3C-SiC in #216, (110) surface plane, H-capped slab of thickness 9.2 Å; PBE0@PBE; ionization potential 6.04 eV
θ-TaN in P-6m2, (11-20) surface, 7.3 Å film; r2SCAN; work function 4.57 eV [measured: TaN (phase not stated): work function 4.3 eV (film, approximate, gate metal)]
Cu1 Se1 in #129, two-dimensional crystal, thickness 1 layer; r2SCAN+D3(BJ); mean distance to the nearest neighbour 2.418 Å; height between the outermost atoms 3.166 Å; lattice constant a 3.655 Å
ScTaGe4 in F222, (110) surface, 4.4 Å film; WC; work function 3.82 eV
Ta3NbN4 in Pmm2, Mo substituting for Ta (site 2 of 3), 1 in 12; PBEsol; density of states within about 0.4 eV of the Fermi level 0.087 states/eV per atom
C5 Hf4 Zr1 in #166; SevenNet-0 (machine-learned potential); shear modulus (Hill average) 151.5 GPa; Young's modulus (Hill average) 378.7 GPa; elastic constant C11 444.2 GPa; elastic constant C12 142.0 GPa; elastic constant C13 171.5 GPa; elastic constant C33 413.3 GPa
Cd1 Se2 Zn1 in #115; PBE+D3(BJ); calculated band gap 0.76 eV [measured: Cd1 Se2 Zn1 (alloy, F-43m): band gap 2.1 eV (experimental value quoted from Adachi's 2009 compilation)]
S3 Sn1 Te1 Ti1 in #156, neutral tellurium self-interstitial, 24-site supercell, all Δμ = 0 relative to the elemental phases; PET-OMat-S (machine-learned potential) (remark: doubtful: it includes the strain energy of another functional's geometry); formation energy 2.81 eV
NbSe2 in P63/mmc, sheet, 4 layers; rVV10; density of states within about 0.2 eV of the Fermi level 0.885 states/eV per atom
Na2Zn in I4/mcm, (101) surface, 4.5 Å film; PBE; calculated band gap 0.00 eV
C1 Si1 W2 in #187; PBEsol (remark: without LO-TO splitting); highest zone-center phonon 622 cm-1
MoIr in R-3m; revPBE (remark: doubtful: it includes the strain energy of another functional's geometry); formation energy -0.10 eV/atom